Computed values

Formula & Space group & Case & Functional & Calculated band-gap energy [eV] & experiment \\
\hline
MgZn3O4 & Amm2, orthorhombic & - & PBE0@PBE & 3.87 & MgZn3O4 (alloy, P63mc): band gap 3.83 eV (film, optical absorption) \\
K2PtC2 & P-3m1 & +3.6% shear strain between [11-20] and [1-100] & HSE06@PBE & 1.63 & - \\
MgGeN2 & P3m1, trigonal & -2.25% biaxial (0001) strain at constant perpendicular cell length & PBE+D3(BJ) & 0.47 & MgGeN2 (Pna21): band gap 4.28 eV (film, optical transmittance) \\
MgCuP & Pnma, orthorhombic & +2% isotropic strain within the (100) plane & HSE06 & 0.63 & - \\